Al2SeS (P-3m1), on the lattice of Ga2SeS / GW (G0W0@PBE) / calculated smallest direct gap: 3.290 eV
ordered Mg₀.₅Zn₀.₅O (P3m1), under 10 GPa pressure / GW (G0W0@PBE) / calculated smallest direct gap: 3.350 eV [experimental value: Mg0.5Zn0.5O (alloy, P63mc): band gap = 4.5 eV (film)]
ordered Sn₀.₇₅Ge₀.₂₅S₀.₅Se₁.₅ (P3̄m1), under biaxial strain of +0.8% in the (0001) plane / PBE0@PBE / calculated smallest direct gap: 1.689 eV
MgAl2SiO6 (P-3m1) / r2SCAN0 / calculated smallest direct gap: 4.356 eV